Sc2(SO4)3 (R-3c): theory against experiment

### Volume
| source | value | notes |
|---|---|---|
| r²SCAN | 14.85 Å³/atom | calculated |
| HSE | 14.87 Å³/atom | calculated |
| r2SCAN+rVV10 | 14.47 Å³/atom | calculated |
| lab | 14.46 Å³/atom | diffraction |